Computed values

When Cr3Pd12In in P4/mmm is calculated with DFT (r2SCAN), the average volume per atom is 15.1 Å³/atom.
When orthorhombic Bi2InPd3 in No. 63 is calculated with DFT (r2SCAN), the average volume per atom is 21.7 Å³/atom.
When monoclinic Ba2Sc3Sn4 in No. 14 is calculated with DFT (r2SCAN), the average volume per atom is 29.6 Å³/atom.
We ran DFT (r2SCAN) on ScCmO4 in P4/mmm and found that its average volume per atom is 11.7 Å³/atom.
We ran r²SCAN+rVV10 on CsRbIn2Br8 in I-4 and found that its average volume per atom is 38.3 Å³/atom.
When monoclinic K3LiPa2Se6 in No. 12 is calculated with r²SCAN+rVV10, the average volume per atom is 29.2 Å³/atom.
We ran DFT (r2SCAN) on Sc3Au4Zn2 in Amm2 and found that its average volume per atom is 18.4 Å³/atom.
We ran DFT (r2SCAN) on hexagonal In9KNi2 in No. 191 and found that its average volume per atom is 23.9 Å³/atom. When In9KNi2 (P6/mmm) is measured, the volume is 23.64 Å³/atom (293 K, diffraction).
When orthorhombic AgBiPtS3 in No. 19 is calculated with DFT (r2SCAN), the average volume per atom is 21.9 Å³/atom.
We ran r²SCAN+U on BaSrCeFeO6 in F-43m and found that its average volume per atom is 14.3 Å³/atom.
We ran DFT (r2SCAN) on orthorhombic Rh3Sc2Si3Zr in No. 38 and found that its average volume per atom is 15.8 Å³/atom.
We ran DFT (r2SCAN) on rhombohedral CuFe3Rh4 in No. 166 and found that its average volume per atom is 13.2 Å³/atom.
When RbSm2Ag3Se5 in Cmcm is calculated with r²SCAN+rVV10, the average volume per atom is 26.0 Å³/atom. In experiments on RbSm2Ag3Se5 (Cmcm), the volume is 26.06 Å³/atom (diffraction).
When orthorhombic EuGa2 in No. 74 is calculated with DFT (r2SCAN), the average volume per atom is 21.9 Å³/atom. Experimentally, it has a volume of 22.42 Å³/atom (diffraction).
When monoclinic CsO4RbSb2 in No. 5 is calculated with DFT (r2SCAN), the average volume per atom is 22.8 Å³/atom.
When hexagonal As12Lu5Ni16Zr3 in No. 189 is calculated with DFT (r2SCAN), the average volume per atom is 14.8 Å³/atom.